Computed values

Al2MoZr3N2 (space group P3m1) / r²SCAN+D3(BJ)-ATM / cell volume per atom: 15.4 Å3/atom
NiBa2N2 (space group I4/mmm) / PBEsol / cell volume per atom: 20.6 Å3/atom
ErAu4 (space group I4/m) / PBEsol / cell volume per atom: 18.5 Å3/atom
NbGa2PO8 (space group P-4) / r²SCAN / cell volume per atom: 18.0 Å3/atom
Ni8PtCo2 (space group C2/m) / PBEsol / cell volume per atom: 10.9 Å3/atom
AgCaSr (space group C2/m) / r²SCAN+D3(BJ) / cell volume per atom: 34.4 Å3/atom
KV2Br5Cl (space group Cm) / r²SCAN / cell volume per atom: 30.5 Å3/atom
Cd3SSe2 (space group Cc) / PET-OMAD-S (machine-learned potential) / cell volume per atom: 26.9 Å3/atom
CoZr3 (space group Cmcm) / HSE12s / cell volume per atom: 20.0 Å3/atom [measured: volume 19.83 Å³/atom (diffraction)]
InPdCa2 (space group P4/mmm) / PET-OMat-S (machine-learned potential) (remark: doubtful: it relaxed to a cell whose proportions differ from the given one's by over 8%) / cell volume per atom: 25.3 Å3/atom
InAsO4 (space group I41/amd) / r²SCAN / cell volume per atom: 12.2 Å3/atom
GaAu5Sr (space group I-4m2) / r²SCAN / cell volume per atom: 19.8 Å3/atom
Mn3Fe9CoNi2 (space group Cm) / PBEsol (remark: doubtful) / cell volume per atom: 10.2 Å3/atom
Li2IrBr5Cl (space group P1) / rev-vdW-DF2 / cell volume per atom: 23.6 Å3/atom
Al2In2Te5S (space group Cm) / r²SCAN+D3(BJ)-ATM / cell volume per atom: 31.1 Å3/atom
La2Cu2GeSn (space group P-6m2) / PET-MAD-S 1.6 (machine-learned potential) / cell volume per atom: 23.6 Å3/atom
ZnAcPO (space group P4/nmm) / HSE06 / cell volume per atom: 19.5 Å3/atom
AuGeP2 (space group I-42d) / PET-OMat-S (machine-learned potential) / cell volume per atom: 21.4 Å3/atom
AlMnIrFe (space group F-43m) / PBEsol / cell volume per atom: 12.8 Å3/atom
Rh2Fe8MoCr (space group P-4m2) / PBEsol (remark: doubtful) / cell volume per atom: 11.6 Å3/atom
Pb8Se5S (space group C2/m) / r²SCAN / cell volume per atom: 29.6 Å3/atom
BeZn3Se4 (space group P-43m) / PBEsol / cell volume per atom: 20.9 Å3/atom
SnRh2Y (space group I4/mmm) / r²SCAN / cell volume per atom: 18.0 Å3/atom
Cd3MgSeTe3 (space group P3m1) / HSE06 / cell volume per atom: 33.3 Å3/atom